Simulation summary

## Sr<sub>2</sub>NF (R-3m, rhombohedral)
DFT-r2SCAN results
calculated VBM–CBM gap: 1.94 eV

## Tl<sub>2</sub>TiCl<sub>6</sub> (Fm-3m, cubic)
DFT-HSE06 results
calculated VBM–CBM gap: 3.00 eV

## AgWO<sub>3</sub>(OH)·H<sub>2</sub>O (P2<sub>1</sub>, monoclinic)
DFT-HSE06 results
calculated VBM–CBM gap: 3.08 eV

## BaAg<sub>2</sub>TiS<sub>4</sub> (I-42m, tetragonal)
GW (G₀W₀@r2SCAN) results
calculated VBM–CBM gap: 1.46 eV

## cubic BaCeO<sub>3</sub>
DFT-HSE06 results
calculated VBM–CBM gap: 4.30 eV
observed: BaCeO3 (Pnma): optical gap 4.1 eV (at an unstated temperature, by optical absorption spectroscopy)

## LaMgCuSb<sub>2</sub> (P3m1, trigonal)
DFT-r2SCAN results
calculated VBM–CBM gap: 0.37 eV

## Ca(ClO<sub>2</sub>)<sub>2</sub> (P-1, triclinic)
DFT-HSE06 results
calculated VBM–CBM gap: 4.28 eV

## Li<sub>2</sub>Ba<sub>2</sub>MoO<sub>6</sub> (C2/m, monoclinic)
DFT-r2SCAN results
calculated VBM–CBM gap: 2.78 eV

## Ti<sub>5</sub>ON<sub>4</sub> (I4/m, tetragonal)
DFT-PBEsol results
calculated VBM–CBM gap: 0.00 eV

## LuCo<sub>3</sub>O<sub>6</sub> (P2<sub>1</sub>2<sub>1</sub>2<sub>1</sub>, orthorhombic)
DFT-r2SCAN results
calculated VBM–CBM gap: 1.28 eV

## LiBaCl<sub>3</sub> (R-3c, rhombohedral)
DFT-HSE06 results
calculated VBM–CBM gap: 6.31 eV

## TlBiF<sub>4</sub> (R-3m, rhombohedral)
r2SCAN+rVV10 results
calculated VBM–CBM gap: 4.23 eV

## KNaTiO3 (C2/c)
DFT-HSE06 results
calculated VBM–CBM gap: 5.49 eV

## TlF (P4/nmm, tetragonal)
DFT-HSE06 results
calculated VBM–CBM gap: 3.61 eV

## Sr2Ca2SnSe5 (C2)
DFT-HSE06 results
calculated VBM–CBM gap: 2.36 eV

## K4ZnPF3 (P63/mmc)
r2SCAN+rVV10 results
calculated VBM–CBM gap: 1.50 eV